First-principles data

Compound	Symmetry	Case	measured	Method	Remark	Result
ClNa	-	+1% uniaxial strain along [001]	unstrained ClNa (Fm-3m): volume 22.43 Å³/atom (diffraction)	PET-MAD-S 1.6 (machine-learned potential)	-	volume 22.1 Å³ per atom
AlSb	F-43m	-2.4% uniaxial strain along [110]	unstrained AlSb (F-43m): volume 28.86 Å³/atom (diffraction)	PET-MAD-S 1.6 (machine-learned potential)	-	volume 29.2 Å³ per atom
MgCdTe2	P3m1	+1.5% biaxial strain in the (0001) plane, other dimensions held	-	DFT (r2SCAN)	-	hole mass (harmonic mean over directions) 0.333 m_e
Ge5N8Si	#6	-0.75% uniaxial strain along [001]	-	DFT (PBEsol)	-	energy relative to the unstrained cell 0.497 meV/atom; uniaxial stress, positive in tension -1.649 GPa
CuAu-ordered AlGaN2	#115	+4.5% shear strain between [110] and [001]	-	HSE06@PBE	-	calculated band gap 4.04 eV
AgAuBi2Sn6	#5	-	-	MACE-MPA-0 (machine-learned potential)	-	lowest optical phonon at the zone centre (negative if imaginary) 18.23 cm⁻¹
Mn2O6TiZr	#146	-	-	DFT-LDA	-	hole mass (harmonic mean over directions) 2.502 m_e; largest spin moment on one atom 4.193 μB
CdZnTe2	P3m1	at 1.5 GPa	-	PET-OMat-S+D3(BJ) (machine-learned potential)	without LO-TO splitting	top optical phonon 187 cm⁻¹
As4Mn4NaSc	#12	+2% biaxial strain in the (010) plane, other dimensions held	-	DFT (PBEsol)	-	net moment 0.73 μB per atom
MgO2Zn	#160	+0.8% biaxial strain in the (0001) plane	-	PBE+D3	-	energy relative to the unstrained cell 1.224 meV/atom; mean in-plane stress, positive in tension 1.972 GPa
rock-salt ClLi	#225	-	volume 17.00 Å³/atom (diffraction)	DFT (PBE)	-	volume 17.1 Å³ per atom
wurtzite CdSe	P63mc	-	band gap 1.8 eV (hexagonal)	r2SCAN+D3(BJ)	-	calculated smallest direct gap 1.121 eV
CaO8Pt3Sr	#160	-	-	DFT (PBE)	-	volume 14.1 Å³ per atom
calcite-type AlBO3	-	-	-	PET-OMat-S (machine-learned potential)	without LO-TO splitting	top optical phonon 1218 cm⁻¹
BC8 Si	-	-	volume 18.26 Å³/atom (diffraction)	DFT (PBE)	-	volume 18.5 Å³ per atom
GdS	#225	-	-	DFT (PBEsol)	not the ground state	net moment 3.41 μB per atom
CSiTiW	#160	-	-	DFT (r2SCAN)	-	energy of formation -0.36 eV per atom
3R-MoSSe	-	-2% uniaxial strain along [11-20]	-	PBE+D3(BJ)	-	lowest optical phonon at the zone centre (negative if imaginary) 206.0 cm⁻¹; mean electronic relative permittivity 13.99; long-wavelength refractive index (mean over directions) 3.740
AuNiP3	#12	-	-	DFT (PBE)	-	energy of formation -0.17 eV per atom
Na6LiAuS4	C2/m	-	-	DFT (PBEsol)	-	calculated band gap 2.40 eV
CuBr	Pa-3	at 4 GPa	CuBr (F-43m) at ambient pressure: band gap 2.94 eV (298 K)	DFT (PBE)	-	calculated smallest direct gap 0.517 eV
NaPbSi	#194	-	-	PET-MAD-S 1.6 (machine-learned potential)	without LO-TO splitting	top optical phonon 210 cm⁻¹
GeSiTi	#43	at 1.5 GPa	-	DFT (PBE)	-	density of states within about 0.2 eV of the Fermi level 0.369 states/eV per atom
CrHfN2	#187	-	-	DFT (PBEsol)	-	lowest optical phonon at the zone centre (negative if imaginary) 83.45 cm⁻¹